Computed values

- lutetium nickel borocarbide (I4/mmm): PBE+SOC density of states within about 0.2 eV of the Fermi energy 0.506 states/eV per atom
- ScFeBC (P4mm): PBEsol formation energy -0.2 eV atom⁻¹
- Bi₂SbGaTe₆ (Cm), +1% biaxial strain in the (100) plane: LDA (remark: doubtful) density of states within about 0.2 eV of the Fermi energy 0.131 states/eV per atom
- Na₂InGa (F4̄3m): PBEsol bulk modulus K 28 GPa
- zinc(II) oxide: PBE+D3(BJ) shear modulus (VRH average) 39.18 GPa, VRH Young's modulus 107.3 GPa, E − EZB -6.33 meV per atom, polycrystalline transverse sound velocity 2.654 km s⁻¹, Debye temperature derived from elastic moduli 387.4 K [observed: shear modulus 47 GPa, Young's modulus 124 GPa (wurtzite, Voigt average from measured single-crystal stiffnesses), transverse speed of sound 2.84 km/s (293 K), Debye temperature 416 K (wurtzite, calorimetric, low-temperature limit)]
- SnGeSi2O8 (Immm), +1.5% shear strain between [001] and [100]: PBEsol average nearest-neighbour interatomic distance 1.823 Å, min. Si–1NN distance 1.785 Å, first-shell Si bond distance (max.) 1.876 Å
- Ni₂NCl (P3m1): AM05 density of states within about 0.2 eV of the Fermi energy 0.803 states/eV per atom, average vF 2.401 10⁵ m/s
- Cd2AsBr (P-6m2), on the lattice of Cd2AsI: r2SCAN average nearest-neighbour interatomic distance 2.927 Å, ⟨dNN⟩ (Br site, 6-fold coordination) 3.245 Å
- tungsten phosphide (P6̄m2): PBE atomic volume 15 Å3/atom [observed: WP (Pnma): volume 14.39 Å³/atom (diffraction)]
- sigma-phase Ta₂Al: MACE-MPA-0 (machine-learned potential) atomic volume 17 Å3/atom
- AgI (Fm-3m): PBE+D4 (remark: without LO-TO splitting) highest optical phonon frequency at Γ 74 cm⁻¹ [observed: AgI (P63mc): highest zone-centre phonon 112 cm⁻¹ (nanostructure, Raman scattering)]
- Ti₂IrPdSi₄ (Pm): PET-OMat-S (machine-learned potential) shear modulus (VRH average) 39.22 GPa, VRH Young's modulus 108.0 GPa, Poisson's ratio from the Hill-averaged bulk and shear moduli 0.377, polycrystalline longitudinal sound velocity 5.278 km s⁻¹, polycrystalline transverse sound velocity 2.342 km s⁻¹, Debye temperature derived from elastic moduli 321.2 K
- CaCdS₂O₈ (Amm2), -1.2% uniaxial strain along [100]: PBEsol first-shell O bond distance (max.) 1.491 Å, average strain perpendicular to the loading direction 0.267 %
- ZrTi₃N₄ (Pm3̄m), +2% uniaxial strain along [001]: RPBE atomic volume 11 Å3/atom
- NbSi4CGe4 (R3m): MACE-MPA-0 (machine-learned potential) atomic volume 19 Å3/atom
- SnSiO₄ (P2₁), +0.5% biaxial strain in the (010) plane: HSE06@PBE theoretical min. direct gap 4.373 eV
- PdCr₂RuP₄ (P3̄m1), -1.2% biaxial strain in the (0001) plane: MACE-MPA-0 (machine-learned potential) strain energy 2.667 meV per atom, avg. in-plane stress (+ = tension) -2.668 GPa
- Ba₂ZrTiO₆ (P4/mmm), +2.4% biaxial strain in the (001) plane: PBEsol strain component in the direction normal to (001) -1.342 %
- PdNi (R3̄m), +0.75% biaxial strain in the (0001) plane: CHGNet 0.3.0 (machine-learned potential) strain energy 1.322 meV per atom, avg. in-plane stress (+ = tension) 2.109 GPa
- CsCu₃S₂ (C2/m): PBEsol+D3(BJ) atomic volume 18 Å3/atom
- CsRbZrCl₆ (F4̄3m), +1.6% uniaxial strain along [110]: PBE crystallographic density Dx 2.889 g/cm3, average nearest-neighbour interatomic distance 2.764 Å, min. Cs–1NN distance 3.744 Å, first-shell Cs bond distance (max.) 3.811 Å, average strain perpendicular to the loading direction -0.429 %
- Li₂TaNbO₆ (C2), +2% uniaxial strain along [010], other dimensions held: GLLB-SC theoretical band gap 6.3 eV
- Zn3S2Se (P3m1), P3m1 order with 17% unlike pairs: r2SCAN atomic volume 21 Å3/atom
- MoWO₆ (Amm2), +1.6% biaxial strain in the (001) plane: PET-OMat-S (machine-learned potential) strain energy 6.990 meV per atom, avg. in-plane stress (+ = tension) 4.552 GPa
- Y₃Si₆N₁₁ (P4bm), at 12 GPa: GFN1-xTB (tight binding) atomic volume 11 Å3/atom
- Ta₃AlC₂ MAX phase, +2% biaxial strain in the (0001) plane, other dimensions held: PBE density of states within about 0.4 eV of the Fermi energy 0.252 states/eV per atom
- 15R-zinc sulphide (R3m): Stillinger-Weber (force field) atomic volume 20 Å3/atom [observed: volume 19.85 Å³/atom (15-layer polytype, diffraction)]
- SbNbO₄ (P1̄): r2SCAN low-frequency dielectric constant 29
- Nb₃Al₅ (Pmmm), +1.5% biaxial strain in the (001) plane: PET-OMat-S (machine-learned potential) atomic volume 17 Å3/atom
- orthorhombic ZnSiN2 (Pna21), -3% uniaxial strain along [001]: HSE06 theoretical band gap 4.9 eV
- cubic Laves phase MgZn₂: PBEsol atomic volume 16 Å3/atom [observed: MgZn2 (P63/mmc): volume 16.23 Å³/atom (diffraction)]
- kochkarite (PbBi4Te7) (P-3m1): PBE+D3(BJ) electron band mass 0.11 m_0 [observed: electron mass 0.29 m_e (strongly degenerate n-type, plasma edge reflectivity)]